Calculated properties

[HSE06+D3] C3H5N9 (No. 2), +3% biaxial strain in the (001) plane: calculated band gap = 4.67 eV
[PBEsol] In3Pd4 (No. 139): calculated band gap = 0.00 eV
[TASK] Ge6SSe4Te (Cm), at 3 GPa: calculated band gap = 0.53 eV
[rMS-RPBEl] Co4Ni4Pt (No. 139), +2.4% uniaxial strain along [100]: calculated band gap = 0.00 eV
[OFR2] Nb2O6Sn (No. 15), +4.5% biaxial strain in the (001) plane, other dimensions held: calculated band gap = 2.11 eV [measured: unstrained Nb2O6Sn (C2/c): band gap = 2.4 eV]
[HSE06] AlCl6Cs2Tl (No. 225), +1.5% biaxial strain in the (111) plane: calculated band gap = 4.87 eV
[HSE06] Bi2MoO6 (No. 41): calculated band gap = 3.11 eV [measured: Bi2MoO6 (Pca21): band gap = 2.8 eV]
[r2SCAN] CoMn3Ni12 (No. 123): calculated band gap = 0.00 eV
[LDA+U] CNiO5 (No. 1), spins parallel: calculated band gap = 0.48 eV
[mBEEF] NbNi (No. 221): calculated band gap = 0.00 eV
[HSE06] As4Ga3In4P3 (No. 160): calculated band gap = 0.75 eV
[r2SCAN] Fe6In2Pb3Sn (No. 44), at 6 GPa (remark: not the ground state): calculated band gap = 0.00 eV
[LDA] Cd4Fe5Mn (No. 123): calculated band gap = 0.00 eV
[LDA] B2F2O3Pb (No. 157): calculated band gap = 5.18 eV
[HSE06] GaAlAsSb (P2/m), on the lattice of GaAlPSb: calculated band gap = 0.00 eV
[PBEsol+DMFT] Co2Fe3Ni6Pd (No. 25): calculated band gap = 0.00 eV
[HSE06] CaMg2Hg3O6 (C2/m): calculated band gap = 3.41 eV
[r2SCANh] S2Se3TeW3 (No. 8), +4.5% shear strain between [100] and [010]: calculated band gap = 1.42 eV
[HSE06] B4N2PSb (Cm), -2% biaxial strain in the (100) plane: calculated band gap = 0.00 eV
[EV93] BeCuSe2 (No. 122), +1% uniaxial strain along [110], other dimensions held: calculated band gap = 0.00 eV
[HSEsol] Ga2STe (No. 123), on the lattice of Al2TeS: calculated band gap = 0.00 eV
[HSEsol] Al3CuNiPt (No. 25), at 7.5 GPa: calculated band gap = 0.00 eV
[vdW-DF-cx] AsGa4NP2 (No. 156): calculated band gap = 0.00 eV
[HSE06@PBE] NaAuO2 (Cmcm), +1% uniaxial strain along [010]: calculated band gap = 2.90 eV